DFT (r2SCAN) predicts that NiHgF6 (R-3) has a lattice constant a of 4.998 angstrom, a lattice parameter c of 13.96 angstrom, a volumetric mass density of 6.160 g/cc and an average nearest-neighbor distance of 1.844 angstrom.
hybrid DFT (HSE06) gives Cd2Zn3S2Te3 (R3m) (biaxial ε_∥ = +2.4%, (0001) plane) a lattice constant a of 4.367 angstrom, a lattice parameter c of 51.70 angstrom, a volumetric mass density of 5.064 g/cc, an average nearest-neighbor distance of 2.576 angstrom, a smallest first-neighbour distance of zinc of 2.341 angstrom and a distance from Zn to its farthest first-shell neighbor of 2.674 angstrom.
r2SCAN+D3(BJ) predicts that ZrSn2S4Se2 (P3m1) (-3% [11-20] uniaxial strain) has a lattice constant a of 3.702 angstrom, a lattice parameter c of 18.15 angstrom, a volumetric mass density of 4.832 g/cc, an average nearest-neighbor distance of 2.577 angstrom, a smallest first-neighbour distance of selenium of 2.655 angstrom and a distance from Se to its farthest first-shell neighbor of 2.701 angstrom.
DFT (PBEsol) predicts that CaIr2Ge2 (I4/mmm) has a lattice constant a of 4.136 angstrom, a lattice parameter c of 10.32 angstrom, a volumetric mass density of 10.71 g/cc and an average nearest-neighbor distance of 2.594 angstrom.
DFT (r2SCAN) predicts that SrRuO3 (I4/mcm) (-2% uniaxial strain along [001]) has a lattice constant a of 5.550 angstrom, a lattice parameter c of 7.817 angstrom, a volumetric mass density of 6.529 g/cc, an average nearest-neighbor distance of 2.088 angstrom, a smallest first-neighbour distance of oxygen of 1.954 angstrom and a distance from O to its farthest first-shell neighbor of 1.988 angstrom. In experiments on unstrained SrRuO3 (orthorhombic, Pnma), the density is 6.484 g/cm³.
hybrid DFT (HSE06) gives CsAgTe (P6_3/mmc) a lattice constant a of 4.854 angstrom, a lattice parameter c of 11.26 angstrom, a volumetric mass density of 5.324 g/cc and an average nearest-neighbor distance of 3.192 angstrom.
DFT (r2SCAN) predicts that LaCr2Si2C (P4/mmm) (+0.5% [001] uniaxial strain) has a lattice constant a of 3.998 angstrom, a lattice parameter c of 5.461 angstrom, a volumetric mass density of 5.919 g/cc, an average nearest-neighbor distance of 2.271 angstrom, a smallest first-neighbour distance of silicon of 2.450 angstrom and a distance from Si to its farthest first-shell neighbor of 3.162 angstrom. In the lab, unstrained LaCr2Si2C (P4/mmm) shows a = 4.063, c = 5.43 Å (polycrystal, powder XRD).
DFT (r2SCAN) gives BaPtZnIn (R3m) (-0.75% [0001] uniaxial strain) a lattice constant a of 4.514 angstrom, a lattice parameter c of 18.05 angstrom, a volumetric mass density of 8.019 g/cc, an average nearest-neighbor distance of 2.880 angstrom, a smallest first-neighbour distance of platinum of 2.606 angstrom and a distance from Pt to its farthest first-shell neighbor of 2.822 angstrom.
DFT (r2SCAN) predicts that ZrV2C2 (R-3m) has a lattice constant a of 3.064 angstrom, a lattice parameter c of 21.80 angstrom, a volumetric mass density of 6.103 g/cc and an average nearest-neighbor distance of 2.089 angstrom.
hybrid DFT (HSE06) predicts that LiScSn2O6 (R3) (-1.2% [0001] uniaxial strain) has a lattice constant a of 5.308 angstrom, a lattice parameter c of 13.95 angstrom, a volumetric mass density of 5.636 g/cc, an average nearest-neighbor distance of 2.034 angstrom, a smallest first-neighbour distance of lithium of 2.064 angstrom and a distance from Li to its farthest first-shell neighbor of 2.064 angstrom.
DFT (r2SCAN) gives Fe4Al3GaGe4 (I4mm) a lattice constant a of 5.577 angstrom, a lattice parameter c of 10.88 angstrom, a volumetric mass density of 6.521 g/cc and an average nearest-neighbor distance of 2.439 angstrom.
DFT (r2SCAN) gives MgCdSeTe (R3m) (P = 1 GPa) a lattice constant a of 4.395 angstrom, a lattice parameter c of 21.58 angstrom, a volumetric mass density of 4.737 g/cc, an average nearest-neighbor distance of 2.665 angstrom, a smallest first-neighbour distance of magnesium of 2.620 angstrom and a distance from Mg to its farthest first-shell neighbor of 2.781 angstrom.
DFT (r2SCAN) gives β-silver aluminate a lattice constant a of 5.393 angstrom, a lattice constant b of 6.970 angstrom, a lattice parameter c of 5.418 angstrom, a volumetric mass density of 5.441 g/cc, an average nearest-neighbor distance of 1.904 angstrom and a smallest first-neighbour distance of oxygen of 1.755 angstrom. Measurements on it find a = 5.431, b = 6.98, c = 5.375 Å (diffraction, on the paper's own axes).
HSE06+D3 predicts that Y2O2BrI (P4mm) has a lattice constant a of 3.864 angstrom, a lattice parameter c of 9.014 angstrom, a volumetric mass density of 5.139 g/cc, an average nearest-neighbor distance of 2.570 angstrom, a smallest first-neighbour distance of oxygen of 2.222 angstrom and a distance from O to its farthest first-shell neighbor of 2.224 angstrom.
hybrid DFT (HSE06) predicts that ordered CdSe0.2Te0.8 (R3m) has a lattice constant a of 4.584 angstrom, a lattice parameter c of 56.10 angstrom, a volumetric mass density of 5.619 g/cc, an average nearest-neighbor distance of 2.785 angstrom, a smallest first-neighbour distance of tellurium of 2.824 angstrom and a distance from Te to its farthest first-shell neighbor of 2.844 angstrom.
rev-vdW-DF2 predicts that cinnabar-type mercuric oxide (remark: doubtful) has a lattice constant a of 3.624 angstrom, a lattice parameter c of 8.780 angstrom and an average nearest-neighbor distance of 2.080 angstrom. Measurements on HgO (P3221) find a = 3.577, c = 8.681 Å (diffraction).
DFT (r2SCAN) gives Ca2Cu3 (P-3m1) a lattice constant a of 4.118 angstrom, a lattice parameter c of 8.051 angstrom, a volumetric mass density of 3.803 g/cc and an average nearest-neighbor distance of 2.575 angstrom.
hybrid DFT (HSE06) predicts that ordered Mg0.2Cd0.8Se (R3m) (biaxial ε_∥ = +1.2%, (0001) plane) has a lattice constant a of 4.372 angstrom, a lattice parameter c of 52.32 angstrom, a volumetric mass density of 4.998 g/cc, an average nearest-neighbor distance of 2.644 angstrom, a smallest first-neighbour distance of selenium of 2.580 angstrom and a distance from Se to its farthest first-shell neighbor of 2.670 angstrom.
DFT (r2SCAN) predicts that La2Rh (R-3m) (biaxial ε_∥ = -2.4%, (0001) plane) has a lattice constant a of 4.145 angstrom, a lattice parameter c of 19.34 angstrom, a volumetric mass density of 6.591 g/cc, an average nearest-neighbor distance of 2.855 angstrom, a smallest first-neighbour distance of rhodium of 2.855 angstrom and a distance from Rh to its farthest first-shell neighbor of 2.855 angstrom.
DFT (r2SCAN) gives BaO3 (Aea2) (P = 10 GPa) a lattice constant a of 5.425 angstrom, a lattice constant b of 7.206 angstrom, a lattice parameter c of 5.969 angstrom, a volumetric mass density of 5.275 g/cc, an average nearest-neighbor distance of 1.725 angstrom and a smallest first-neighbour distance of barium of 2.606 angstrom.
DFT (r2SCAN) gives BeCdSn2Bi4 (I-4) a lattice constant a of 6.474 angstrom, a lattice parameter c of 13.14 angstrom, a volumetric mass density of 7.206 g/cc and an average nearest-neighbor distance of 2.691 angstrom.
DFT (r2SCAN) predicts that TiTa2W3 (Cmm2) has a lattice constant a of 3.192 angstrom, a lattice constant b of 4.566 angstrom, a lattice parameter c of 13.73 angstrom, a volumetric mass density of 15.96 g/cc and an average nearest-neighbor distance of 2.741 angstrom.
r2SCAN+rVV10 predicts that Ge2S3 (R-3m) has a lattice constant a of 3.554 angstrom, a lattice parameter c of 26.36 angstrom, a volumetric mass density of 4.172 g/cc and an average nearest-neighbor distance of 2.459 angstrom.
r2SCAN+D3(BJ) predicts that Sc2HfN2 (R-3m) has a lattice constant a of 3.202 angstrom, a lattice parameter c of 23.63 angstrom, a volumetric mass density of 7.039 g/cc and an average nearest-neighbor distance of 2.222 angstrom.